DFT results

[r2SCAN+D3(BJ)] hexagonal TiMoS4 (P-6m2), P substituting for S (P(S)) (next to 3 Mo), 1 in 16: cell parameter a = 3.259 angstrom, lattice constant c = 11.95 angstrom, average bond length at the dopant site (3 nearest neighbors) = 2.413 angstrom, volume change per atom = -0.538 %
[PET-MAD-S 1.6 (machine-learned potential)] wurtzite GaAs (P63mc): V/N = 22.8 Å³/atom [observed: GaAs (F-43m): volume = 22.59 Å³/atom (diffraction)]
[DFT-r2SCAN] In3AlGa2Se6, two-dimensional structure (remark: doubtful): ionization energy = 6.38 eV
[DFT-r2SCAN] AgReO4 (I41/a), (001) surface, 11.6 Å film: electron affinity χ = 5.14 eV
[DFT-r2SCAN] MnSb, (10-10)-oriented film, about 10 Å thick, with P for the outermost Sb: E_vac − EF = 4.72 eV
[DFT-PBEsol] CuPt-ordered InGaP2 (R3m), (11-20) surface, 4.0 Å film: ionization energy = 5.51 eV
[DFT-r2SCAN] monoclinic HfTi5N6 (P2/m), neutral Ti vacancy (V(Ti)) (site 3 of 3), 24-atom cell: DOS within ~0.4 eV of EF = 0.354 states/eV per atom
[DFT (LDA)] rhombohedral GeSb2Te4 (R3m), two-dimensional structure, 1 layer: theoretical band gap = 0.37 eV